First-principles data

We ran MACE-MPA-0 (machine-learned potential) on CsSnI₂Br perovskite (space group P4/mmm, no. 123) and found that its lowest optical phonon at the zone centre (negative if imaginary) is -56.74 cm⁻¹. When rhombohedral ordered LiTa₀.₅Nb₀.₅O₃ (space group R3, no. 146) (-0.8% biaxial strain in the (0001) plane) is calculated with mBJ, the hole mass (harmonic mean over directions) is 2.391 m_e. When rhombohedral Fe₂Pt (space group R32, no. 155) is calculated with PBEsol, the volume is 13.0 Å³/atom. When C40 VSi₂ (space group P6₂22, no. 180) is calculated with PBEsol, the density of states within about 0.2 eV of the Fermi level is 0.566 states/eV per atom. We ran PBE on cubic CuIn₅S₈ (space group F4̄3m, no. 216) (remark: doubtful: it includes the strain energy of another functional's geometry) and found that its formation energy is -0.53 eV/atom. When ZnGeO3 (space group C2/c) is calculated with HSE06, the computed smallest direct gap is 3.997 eV. When CsRbAg2F6 (space group P4/mmm) (P4/mmm order with 33% unlike pairs) is calculated with MACE-MPA-0 (machine-learned potential), the volume is 18.0 Å³/atom. When trigonal MgZn₂O₃ (space group P3m1, no. 156) (-3% uniaxial strain along [1-100]) is calculated with PBEsol, the lattice constant a is 3.195 Å, the lattice constant c is 15.62 Å, the density is 4.780 g/cm³, the mean distance to the nearest neighbour is 1.966 Å, the shortest distance from Mg to its first shell of neighbours is 1.953 Å and the longest distance from Mg to its first shell of neighbours is 1.981 Å. We ran rev-vdW-DF2 on trigonal Si₃H (space group P3̄m1, no. 164) (-1% biaxial strain in the (0001) plane) and found that its volume is 17.8 Å³/atom. When Ni2CuSn (space group F-43m) is calculated with SCAN, the density of states within about 0.2 eV of the Fermi level is 0.530 states/eV per atom and the mean Fermi velocity is 6.438 10⁵ m/s. When rhombohedral ordered Ga₀.₅Al₀.₅P₀.₅Sb₀.₅ (space group R3m, no. 160) is calculated with PET-OMat-S (machine-learned potential), the shear modulus (Hill average) is 32.35 GPa, the Young's modulus (Hill average) is 81.78 GPa, the elastic constant C11 is 102.1 GPa, the elastic constant C12 is 35.15 GPa, the elastic constant C13 is 31.78 GPa and the elastic constant C33 is 118.9 GPa. We ran PET-MAD-S 1.6 (machine-learned potential) on tetragonal ordered In₀.₅Al₀.₅Sb (space group P4̄m2, no. 115) and found that its volume is 32.1 Å³/atom. When Cu2FeSnSe4 (space group I-42m) is calculated with PBEsol, the formation energy is -0.21 eV/atom. Measurements on Cu2FeSnSe4 (I-42m) find a formation enthalpy of -254 kJ/mol (298.15 K, calorimetry of direct synthesis from the elements). We ran PBE on tetragonal Pt₂Cu (space group I4/mmm, no. 139) and found that its formation energy is -0.09 eV/atom. When AgF2 (space group P21/c) is calculated with revPBE, the density of states within about 0.2 eV of the Fermi level is 0.518 states/eV per atom. When 14H-SiC (space group P3m1, no. 156) (-1.6% uniaxial strain along [1-100]) is calculated with r2SCAN, the lattice constant a is 3.044 Å, the lattice constant c is 35.27 Å, the density is 3.262 g/cm³, the mean distance to the nearest neighbour is 1.868 Å, the shortest distance from C to its first shell of neighbours is 1.868 Å and the longest distance from C to its first shell of neighbours is 1.891 Å. When unstrained SiC (4-layer polytype, P63mc) is measured, the density is 3.2 g/cm³ (ceramic, sintered, mixed 4H/6H, powder with 1.69 wt% O). When unstrained SiC (P3m1) is measured, a = 3.08, c = 35.277 Å (diffraction). When orthorhombic ordered In₀.₄Ga₀.₂Al₀.₄As (space group Imm2, no. 44) is calculated with PBEsol, the density is 4.869 g/cm³, the mean distance to the nearest neighbour is 2.490 Å, the lattice constant a is 4.125 Å, the lattice constant b is 20.59 Å, the lattice constant c is 5.845 Å and the mean distance from the As site to its 4 nearest neighbours is 2.529 Å. When 4H-Ge (+3.38% shear strain between [1-100] and [0001]) is calculated with LDA, the energy relative to the unstrained cell is 3.633 meV/atom and the shear stress is 1.556 GPa. When SnGeN2 (space group Ima2) (-2.25% biaxial strain in the (001) plane) is calculated with PET-OMAD-S (machine-learned potential), the volume is 13.4 Å³/atom. When orthorhombic Al₄O₅ (space group Cmcm, no. 63) is calculated with PBEsol, the density is 3.364 g/cm³, the mean distance to the nearest neighbour is 1.825 Å, the lattice constant a is 3.008 Å, the lattice constant b is 10.25 Å, the lattice constant c is 12.04 Å and the mean distance from the Al site to its 6 nearest neighbours is 2.090 Å. When trigonal MnCoSeTe (space group P3m1, no. 156) (+1.5% uniaxial strain along [0001]) is calculated with AM05, the magnetic moment is 0.80 μB/atom. When monoclinic K₂GeBr₆ (space group P2₁/c, no. 14) is calculated with PBE+D3(BJ) (remark: doubtful), the hole mass (harmonic mean over directions) is 1.533 m_e. When hexagonal ordered Si₀.₅Ge₀.₅ (space group P6₃/mmc, no. 194) is calculated with PBEsol, the density of states within about 0.2 eV of the Fermi level is 0.364 states/eV per atom and the energy relative to the Cm structure is 250.2 meV/atom. When orthorhombic ZrTeO₅ (space group Amm2, no. 38) is calculated with PET-OMAD-S (machine-learned potential), the volume is 15.1 Å³/atom. We ran r2SCAN on tetragonal Rh₂NiAgAl₁₂ (space group I4/mmm, no. 139) (at 2 GPa) and found that its density of states within about 0.4 eV of the Fermi level is 0.321 states/eV per atom. We ran MACE-MPA-0 (machine-learned potential) on trigonal ordered Ga₀.₅Al₀.₅As (space group P3m1, no. 156) and found that its bulk modulus is 75 GPa. We ran PBEsol on tetragonal ThNi₂Si₂ (space group I4/mmm, no. 139) and found that its lattice constant a is 4.051 Å, its lattice constant c is 9.432 Å, its density is 8.702 g/cm³ and its mean distance to the nearest neighbour is 2.476 Å. Measurements on ThNi2Si2 (I4/mmm) find a = 4.076, c = 9.551 Å (ThCr2Si2 type, X-ray diffraction) and a density of 8.49 g/cm³ (ThCr2Si2 type, X-ray density, X-ray diffraction). We ran CHGNet 0.3.0 (machine-learned potential) on trigonal Ti₃CN₂ (space group P3̄m1, no. 164) (+1.5% biaxial strain in the (0001) plane, other dimensions held) and found that its energy relative to the unstrained cell is 8.671 meV/atom and its mean in-plane stress, positive in tension is 8.873 GPa. When SiO2 (space group Cmcm) (+1% biaxial strain in the (100) plane, other dimensions held) is calculated with PBEsol, the energy relative to the unstrained cell is 2.893 meV/atom and the mean in-plane stress, positive in tension is 2.749 GPa. When hexagonal PtGe₂ (space group P6/mmm, no. 191) is calculated with r2SCAN, the formation energy is 0.40 eV/atom. We ran GFN1-xTB (tight binding) on orthorhombic NbW₂ReS₈ (space group Pmm2, no. 25) (remark: doubtful: it relaxed to a cell whose proportions differ from the given one's by over 8%) and found that its computed smallest direct gap is 0.901 eV. When hexagonal FeNbAs₂Cl₂ (space group P6̄m2, no. 187) (spins alternating (0001) planes) is calculated with PBE+D3(BJ), the volume is 17.9 Å³/atom.